Relaxed structures from a DFT study of Zn on W's site in WS2 (P63/mmc)

They can include metastable forms and reference structures, such as a clean host or a free molecule. Learned potentials proposed many of the starting structures, and made any amorphous part.

A periodic cell (S36W17Zn, charge +1, net moment 1 μB), relaxed in DD-RSH-CAM with forces of up to 0.11 eV/Å left:
54
Lattice="9.5115 0 0 4.7557 8.2372 0 0 0 12.4942" pbc="T T T"
S 1.683 0.828 1.544
S 7.949 6.424 1.512
S 4.78 0.907 1.559
S 7.911 0.9 1.574
S 3.119 3.63 1.593
S 6.348 3.654 1.582
S 9.485 3.799 1.55
S 4.754 6.403 1.572
S 11.095 6.434 1.553
W 3.202 1.753 3.117
W 6.316 1.808 3.128
Zn 9.583 1.881 3.135
W 4.735 4.559 3.118
W 11.047 4.649 3.117
W 7.885 4.68 3.123
W 6.398 7.233 3.113
W 9.512 7.327 3.118
W 12.656 7.303 3.112
S 3.115 3.634 4.642
S 1.678 0.828 4.687
S 4.771 0.906 4.682
S 7.9 0.899 4.673
S 6.347 3.659 4.662
S 9.487 3.809 4.697
S 4.752 6.406 4.658
S 7.947 6.429 4.724
S 11.098 6.437 4.68
S 3.17 1.827 7.821
S 6.339 1.827 7.82
S 9.511 1.828 7.819
S 4.752 4.573 7.821
S 7.924 4.575 7.82
S 11.094 4.573 7.818
S 6.339 7.319 7.822
S 9.509 7.323 7.822
S 12.682 7.322 7.819
W 1.589 0.919 9.369
W 4.76 0.92 9.37
W 7.931 0.92 9.367
W 3.173 3.664 9.368
W 6.345 3.664 9.367
W 9.515 3.666 9.367
W 4.759 6.411 9.369
W 7.929 6.41 9.368
W 11.102 6.41 9.366
S 3.166 1.829 10.918
S 6.341 1.83 10.917
S 9.509 1.831 10.916
S 4.752 4.574 10.915
S 7.923 4.576 10.914
S 11.094 4.577 10.915
S 6.339 7.321 10.916
S 9.511 7.319 10.914
S 12.678 7.322 10.915

A periodic cell (S36W17Zn), relaxed in DD-RSH-CAM:
54
Lattice="9.5115 0 0 4.7557 8.2372 0 0 0 12.4942" pbc="T T T"
S 1.694 0.818 1.547
S 7.95 6.424 1.502
S 4.782 0.905 1.557
S 7.925 0.913 1.587
S 3.105 3.626 1.597
S 6.34 3.657 1.58
S 9.482 3.812 1.551
S 4.749 6.401 1.575
S 11.099 6.441 1.556
W 3.207 1.739 3.117
W 6.316 1.819 3.12
Zn 9.603 1.888 3.139
W 4.726 4.556 3.118
W 7.866 4.689 3.122
W 11.036 4.659 3.117
W 6.401 7.212 3.116
W 9.509 7.325 3.118
W 12.665 7.302 3.12
S 3.104 3.625 4.637
S 1.694 0.817 4.689
S 4.78 0.904 4.68
S 7.914 0.905 4.663
S 6.338 3.657 4.66
S 9.482 3.821 4.696
S 4.75 6.401 4.66
S 7.949 6.426 4.735
S 11.098 6.439 4.68
S 3.169 1.828 7.816
S 6.339 1.829 7.816
S 9.51 1.829 7.815
S 4.751 4.573 7.817
S 7.923 4.574 7.818
S 11.095 4.575 7.816
S 6.338 7.321 7.819
S 9.511 7.323 7.819
S 12.68 7.322 7.816
W 1.588 0.919 9.368
W 4.759 0.92 9.368
W 7.93 0.919 9.367
W 3.171 3.663 9.368
W 6.343 3.663 9.367
W 9.514 3.664 9.366
W 4.757 6.409 9.367
W 7.929 6.41 9.367
W 11.101 6.41 9.367
S 3.168 1.828 10.92
S 6.34 1.829 10.919
S 9.51 1.83 10.919
S 4.751 4.573 10.918
S 7.924 4.574 10.915
S 11.094 4.575 10.918
S 6.338 7.32 10.917
S 9.512 7.321 10.916
S 12.68 7.322 10.918

A periodic cell (S36W17Zn, charge -1, net moment 1 μB), relaxed in DD-RSH-CAM:
54
Lattice="9.5115 0 0 4.7557 8.2372 0 0 0 12.4942" pbc="T T T"
S 7.95 6.426 1.525
S 1.667 0.842 1.558
S 4.76 0.906 1.553
S 7.879 0.888 1.575
S 3.144 3.648 1.588
S 6.357 3.653 1.586
S 9.492 3.783 1.557
S 4.757 6.415 1.579
S 11.089 6.423 1.552
W 3.209 1.784 3.118
W 6.296 1.802 3.119
Zn 9.559 1.875 3.13
W 4.751 4.571 3.119
W 11.08 4.64 3.119
W 7.907 4.673 3.12
W 6.397 7.256 3.117
W 9.507 7.323 3.119
W 12.646 7.285 3.119
S 3.144 3.647 4.649
S 1.668 0.841 4.679
S 4.76 0.905 4.685
S 7.876 0.884 4.668
S 6.356 3.653 4.652
S 9.493 3.787 4.686
S 4.758 6.415 4.658
S 7.949 6.427 4.712
S 11.089 6.423 4.685
S 3.169 1.829 7.816
S 6.34 1.829 7.816
S 9.511 1.83 7.814
S 4.753 4.575 7.817
S 7.924 4.575 7.817
S 11.095 4.575 7.815
S 6.339 7.322 7.817
S 9.511 7.323 7.818
S 12.681 7.322 7.815
W 1.588 0.919 9.368
W 4.759 0.921 9.368
W 7.93 0.919 9.368
W 3.172 3.663 9.368
W 6.344 3.663 9.368
W 9.515 3.664 9.367
W 4.758 6.41 9.368
W 7.929 6.41 9.368
W 11.102 6.409 9.367
S 3.168 1.829 10.92
S 6.341 1.828 10.921
S 9.511 1.83 10.921
S 4.754 4.574 10.919
S 7.925 4.574 10.918
S 11.095 4.575 10.919
S 6.339 7.321 10.919
S 9.512 7.321 10.918
S 12.681 7.322 10.92

A periodic cell (S36W17Zn, charge -2), relaxed in DD-RSH-CAM:
54
Lattice="9.5115 0 0 4.7557 8.2372 0 0 0 12.4942" pbc="T T T"
S 7.958 6.421 1.534
S 11.081 6.402 1.55
S 1.655 0.851 1.567
S 4.744 0.916 1.56
S 7.85 0.867 1.573
S 3.177 3.669 1.574
S 6.363 3.659 1.58
S 9.496 3.753 1.571
S 4.761 6.437 1.584
W 3.2 1.835 3.116
W 6.282 1.816 3.119
Zn 9.526 1.85 3.133
W 4.768 4.587 3.118
W 11.112 4.612 3.118
W 7.922 4.658 3.118
W 6.418 7.273 3.116
W 9.505 7.315 3.117
W 12.624 7.273 3.118
S 1.657 0.849 4.667
S 4.743 0.914 4.675
S 7.844 0.862 4.671
S 3.177 3.669 4.66
S 6.363 3.659 4.655
S 9.497 3.757 4.67
S 4.763 6.437 4.651
S 7.957 6.422 4.7
S 11.082 6.401 4.685
S 3.169 1.83 7.815
S 6.341 1.829 7.815
S 9.511 1.83 7.814
S 4.755 4.576 7.817
S 7.926 4.575 7.816
S 11.095 4.575 7.815
S 6.34 7.322 7.816
S 9.512 7.324 7.817
S 12.681 7.323 7.815
W 1.589 0.919 9.369
W 4.759 0.922 9.369
W 7.93 0.919 9.369
W 3.173 3.664 9.369
W 6.346 3.663 9.369
W 9.515 3.665 9.369
W 4.759 6.412 9.369
W 7.929 6.41 9.369
W 11.102 6.409 9.368
S 3.168 1.829 10.923
S 6.342 1.828 10.923
S 9.511 1.83 10.923
S 4.756 4.575 10.921
S 7.926 4.575 10.921
S 11.096 4.575 10.922
S 6.341 7.322 10.922
S 9.513 7.322 10.92
S 12.681 7.323 10.923

A periodic cell (S36W17Zn, charge -3, net moment 1 μB), relaxed in DD-RSH-CAM:
54
Lattice="9.5115 0 0 4.7557 8.2372 0 0 0 12.4942" pbc="T T T"
S 4.754 0.911 1.544
S 7.95 6.42 1.545
S 11.086 6.411 1.544
S 1.647 0.865 1.566
S 7.869 0.882 1.575
S 3.167 3.662 1.578
S 6.353 3.664 1.58
S 9.499 3.743 1.563
S 4.762 6.426 1.587
W 3.219 1.82 3.119
W 6.274 1.817 3.118
Zn 9.538 1.857 3.13
W 4.757 4.58 3.118
W 7.916 4.644 3.117
W 11.107 4.624 3.118
W 6.404 7.279 3.12
W 9.509 7.32 3.118
W 12.627 7.273 3.12
S 1.652 0.861 4.675
S 4.755 0.909 4.693
S 7.866 0.877 4.668
S 3.167 3.663 4.658
S 6.354 3.664 4.654
S 9.499 3.743 4.675
S 4.763 6.423 4.653
S 7.951 6.418 4.691
S 11.085 6.409 4.692
S 3.169 1.829 7.812
S 6.342 1.828 7.812
S 9.511 1.831 7.812
S 4.755 4.577 7.814
S 7.926 4.575 7.813
S 11.095 4.575 7.812
S 6.339 7.322 7.813
S 9.511 7.323 7.815
S 12.681 7.325 7.811
W 1.589 0.918 9.367
W 4.759 0.921 9.368
W 7.93 0.919 9.368
W 3.172 3.663 9.368
W 6.345 3.662 9.368
W 9.515 3.665 9.369
W 4.758 6.412 9.368
W 7.928 6.409 9.368
W 11.102 6.409 9.368
S 3.168 1.829 10.925
S 6.343 1.827 10.925
S 9.512 1.829 10.924
S 4.756 4.575 10.923
S 7.925 4.574 10.922
S 11.096 4.575 10.924
S 6.34 7.323 10.923
S 9.512 7.321 10.921
S 12.681 7.324 10.924

A periodic cell (S36W17Zn, charge -4), relaxed in DD-RSH-CAM:
54
Lattice="9.5115 0 0 4.7557 8.2372 0 0 0 12.4942" pbc="T T T"
S 4.761 0.902 1.518
S 9.505 3.746 1.549
S 11.09 6.426 1.525
S 1.635 0.875 1.569
S 7.873 0.883 1.556
S 3.152 3.648 1.578
S 6.344 3.662 1.569
S 4.763 6.407 1.58
S 7.938 6.42 1.551
W 3.237 1.79 3.116
W 6.265 1.812 3.107
Zn 9.515 1.853 3.106
W 4.748 4.568 3.111
W 7.915 4.628 3.105
W 11.095 4.648 3.108
W 6.379 7.28 3.119
W 9.518 7.327 3.112
W 12.634 7.261 3.115
S 3.151 3.651 4.645
S 6.35 3.662 4.643
S 1.648 0.867 4.672
S 4.769 0.901 4.704
S 7.881 0.881 4.661
S 9.505 3.731 4.659
S 4.759 6.402 4.654
S 7.943 6.413 4.672
S 11.088 6.421 4.698
S 3.172 1.829 7.796
S 6.343 1.822 7.791
S 9.514 1.833 7.796
S 4.761 4.577 7.793
S 7.923 4.573 7.799
S 11.096 4.575 7.797
S 6.336 7.319 7.798
S 9.514 7.322 7.796
S 12.679 7.327 7.79
W 1.591 0.916 9.351
W 4.762 0.916 9.354
W 7.931 0.919 9.354
W 3.179 3.666 9.354
W 6.342 3.651 9.354
W 9.515 3.666 9.356
W 4.752 6.412 9.354
W 7.928 6.41 9.354
W 11.101 6.411 9.353
S 3.17 1.829 10.911
S 6.344 1.822 10.919
S 9.516 1.83 10.911
S 4.761 4.577 10.914
S 7.921 4.573 10.908
S 11.097 4.576 10.91
S 6.337 7.322 10.91
S 9.514 7.322 10.912
S 12.679 7.327 10.914

A periodic cell (S36W17Zn, charge +2), relaxed in DD-RSH-CAM with forces of up to 0.17 eV/Å left:
54
Lattice="9.5115 0 0 4.7557 8.2372 0 0 0 12.4942" pbc="T T T"
S 7.673 0.759 1.382
S 1.769 0.77 1.533
S 4.729 0.899 1.613
S 6.347 3.669 1.632
S 9.484 3.859 1.591
S 4.766 6.383 1.609
S 7.959 6.404 1.591
S 11.056 6.375 1.613
S 3.106 3.624 1.695
Zn 9.428 1.738 2.51
W 6.309 1.8 3.13
W 12.642 7.296 3.099
W 3.203 1.755 3.221
W 4.744 4.564 3.179
W 11.053 4.642 3.243
W 7.897 4.671 3.211
W 6.405 7.246 3.165
W 9.515 7.327 3.183
S 8.065 0.997 4.491
S 1.64 0.875 4.683
S 4.817 0.913 4.737
S 3.146 3.648 4.739
S 6.355 3.636 4.712
S 4.742 6.434 4.688
S 11.131 6.482 4.737
S 9.497 3.799 4.753
S 7.936 6.442 4.79
S 3.17 1.825 7.792
S 6.344 1.824 7.792
S 9.513 1.829 7.796
S 4.757 4.576 7.789
S 7.933 4.576 7.79
S 11.09 4.573 7.789
S 6.344 7.325 7.79
S 9.51 7.323 7.794
S 12.684 7.327 7.788
W 1.593 0.921 9.338
W 4.763 0.922 9.336
W 7.935 0.922 9.338
W 3.177 3.667 9.328
W 6.35 3.667 9.326
W 9.518 3.668 9.336
W 4.764 6.414 9.33
W 7.932 6.412 9.332
W 11.105 6.413 9.329
S 3.171 1.833 10.881
S 6.341 1.836 10.879
S 9.512 1.833 10.887
S 4.756 4.577 10.874
S 7.922 4.578 10.879
S 11.102 4.579 10.878
S 6.342 7.321 10.88
S 9.513 7.32 10.879
S 12.683 7.319 10.876

A periodic cell (S36W17Zn, charge +2), relaxed in DD-RSH-CAM with forces of up to 0.16 eV/Å left:
54
Lattice="9.5115 0 0 4.7557 8.2372 0 0 0 12.4942" pbc="T T T"
S 1.676 0.831 1.521
S 4.775 0.906 1.542
S 7.892 0.881 1.546
S 9.488 3.812 1.515
S 7.943 6.426 1.498
S 11.095 6.431 1.531
S 3.127 3.63 1.571
S 6.356 3.644 1.564
S 4.754 6.395 1.554
W 3.193 1.754 3.096
W 6.317 1.79 3.114
Zn 9.565 1.884 3.077
W 4.741 4.554 3.098
W 11.054 4.645 3.092
W 7.9 4.674 3.096
W 6.388 7.244 3.094
W 9.513 7.326 3.097
W 12.65 7.294 3.094
S 3.12 3.636 4.62
S 6.358 3.653 4.638
S 4.752 6.396 4.64
S 1.662 0.834 4.665
S 4.763 0.903 4.66
S 7.884 0.882 4.663
S 9.486 3.8 4.668
S 7.941 6.427 4.693
S 11.093 6.43 4.659
S 3.171 1.826 7.826
S 6.339 1.824 7.826
S 9.51 1.828 7.823
S 4.754 4.573 7.826
S 7.926 4.574 7.825
S 11.093 4.572 7.824
S 6.339 7.318 7.825
S 9.508 7.321 7.828
S 12.682 7.321 7.824
W 1.59 0.918 9.368
W 4.761 0.92 9.372
W 7.933 0.919 9.368
W 3.174 3.664 9.368
W 6.347 3.663 9.367
W 9.516 3.665 9.368
W 4.76 6.412 9.37
W 7.929 6.409 9.369
W 11.103 6.41 9.367
S 3.166 1.827 10.914
S 6.343 1.828 10.914
S 9.51 1.829 10.912
S 4.753 4.574 10.91
S 7.923 4.574 10.911
S 11.096 4.576 10.911
S 6.34 7.322 10.913
S 9.511 7.317 10.911
S 12.678 7.322 10.912

A periodic cell (S36W17Zn, charge -2, net moment 2 μB), relaxed in DD-RSH-CAM:
54
Lattice="9.5115 0 0 4.7557 8.2372 0 0 0 12.4942" pbc="T T T"
S 4.771 0.9 1.535
S 7.942 6.422 1.541
S 11.09 6.436 1.539
S 1.66 0.863 1.559
S 7.89 0.895 1.578
S 3.135 3.642 1.597
S 6.349 3.66 1.585
S 9.505 3.766 1.555
S 4.757 6.408 1.582
W 3.234 1.768 3.119
W 6.287 1.808 3.119
Zn 9.555 1.871 3.129
W 4.744 4.566 3.119
W 7.904 4.649 3.119
W 11.075 4.664 3.118
W 6.381 7.265 3.119
W 9.514 7.328 3.119
W 12.645 7.282 3.12
S 3.134 3.642 4.64
S 1.663 0.861 4.681
S 4.772 0.899 4.702
S 7.887 0.89 4.665
S 6.35 3.66 4.651
S 9.504 3.768 4.685
S 4.758 6.407 4.657
S 7.942 6.422 4.697
S 11.09 6.433 4.698
S 3.169 1.829 7.814
S 6.341 1.829 7.814
S 9.511 1.83 7.813
S 4.754 4.575 7.816
S 7.925 4.575 7.815
S 11.094 4.575 7.814
S 6.339 7.322 7.815
S 9.511 7.323 7.817
S 12.681 7.324 7.813
W 1.588 0.918 9.367
W 4.759 0.921 9.368
W 7.931 0.919 9.368
W 3.172 3.663 9.368
W 6.344 3.663 9.368
W 9.515 3.664 9.368
W 4.758 6.411 9.368
W 7.928 6.409 9.368
W 11.102 6.409 9.367
S 3.168 1.829 10.922
S 6.343 1.828 10.922
S 9.511 1.83 10.922
S 4.754 4.574 10.92
S 7.925 4.574 10.92
S 11.095 4.575 10.921
S 6.339 7.322 10.921
S 9.512 7.32 10.919
S 12.681 7.323 10.921

A periodic cell (S36W17Zn, net moment 2 μB), relaxed in DD-RSH-CAM:
54
Lattice="9.5115 0 0 4.7557 8.2372 0 0 0 12.4942" pbc="T T T"
S 7.947 6.422 1.54
S 1.663 0.847 1.552
S 4.763 0.911 1.563
S 7.875 0.879 1.56
S 3.153 3.654 1.584
S 6.358 3.652 1.584
S 9.494 3.769 1.559
S 4.755 6.421 1.58
S 11.089 6.419 1.555
W 3.196 1.794 3.116
W 6.306 1.802 3.123
Zn 9.547 1.857 3.136
W 4.753 4.573 3.119
W 7.929 4.648 3.121
W 11.077 4.626 3.12
W 6.398 7.283 3.116
W 9.514 7.325 3.119
W 12.637 7.298 3.116
S 1.661 0.846 4.683
S 4.757 0.91 4.675
S 7.866 0.877 4.687
S 3.153 3.653 4.653
S 6.356 3.654 4.658
S 9.495 3.779 4.689
S 4.755 6.422 4.654
S 7.946 6.424 4.697
S 11.091 6.421 4.681
S 3.17 1.829 7.817
S 6.34 1.829 7.816
S 9.511 1.829 7.816
S 4.754 4.575 7.817
S 7.925 4.575 7.817
S 11.095 4.575 7.816
S 6.34 7.321 7.818
S 9.511 7.323 7.818
S 12.681 7.322 7.816
W 1.589 0.919 9.368
W 4.76 0.92 9.368
W 7.93 0.919 9.367
W 3.173 3.664 9.367
W 6.345 3.664 9.367
W 9.515 3.665 9.366
W 4.759 6.411 9.368
W 7.929 6.41 9.367
W 11.102 6.41 9.367
S 3.168 1.83 10.919
S 6.341 1.829 10.919
S 9.51 1.83 10.918
S 4.754 4.575 10.918
S 7.925 4.575 10.917
S 11.095 4.576 10.917
S 6.34 7.322 10.918
S 9.511 7.321 10.917
S 12.68 7.322 10.918

A periodic cell (S36W17Zn, charge -1, net moment 3 μB), relaxed in DD-RSH-CAM:
54
Lattice="9.5115 0 0 4.7557 8.2372 0 0 0 12.4942" pbc="T T T"
S 9.5 3.753 1.55
S 1.65 0.863 1.55
S 4.766 0.906 1.551
S 7.889 0.892 1.563
S 3.149 3.651 1.587
S 6.351 3.658 1.585
S 4.756 6.415 1.584
S 7.941 6.419 1.551
S 11.091 6.425 1.551
W 3.211 1.788 3.118
W 6.299 1.802 3.12
Zn 9.549 1.863 3.129
W 4.746 4.569 3.119
W 7.927 4.633 3.119
W 11.08 4.635 3.119
W 6.386 7.294 3.118
W 9.515 7.327 3.118
W 12.638 7.299 3.118
S 3.149 3.65 4.65
S 1.652 0.862 4.688
S 4.765 0.905 4.686
S 7.884 0.89 4.68
S 6.35 3.658 4.653
S 9.5 3.757 4.692
S 4.756 6.415 4.653
S 7.941 6.419 4.686
S 11.092 6.425 4.686
S 3.169 1.829 7.816
S 6.341 1.829 7.816
S 9.511 1.83 7.815
S 4.754 4.575 7.817
S 7.925 4.575 7.817
S 11.095 4.575 7.816
S 6.339 7.322 7.817
S 9.51 7.322 7.818
S 12.682 7.323 7.816
W 1.589 0.919 9.368
W 4.76 0.92 9.369
W 7.931 0.919 9.368
W 3.173 3.664 9.368
W 6.345 3.664 9.368
W 9.515 3.664 9.368
W 4.759 6.411 9.368
W 7.928 6.41 9.368
W 11.102 6.41 9.367
S 3.168 1.829 10.921
S 6.342 1.829 10.92
S 9.511 1.83 10.921
S 4.754 4.575 10.919
S 7.925 4.574 10.919
S 11.095 4.575 10.919
S 6.34 7.322 10.92
S 9.511 7.321 10.918
S 12.681 7.322 10.92
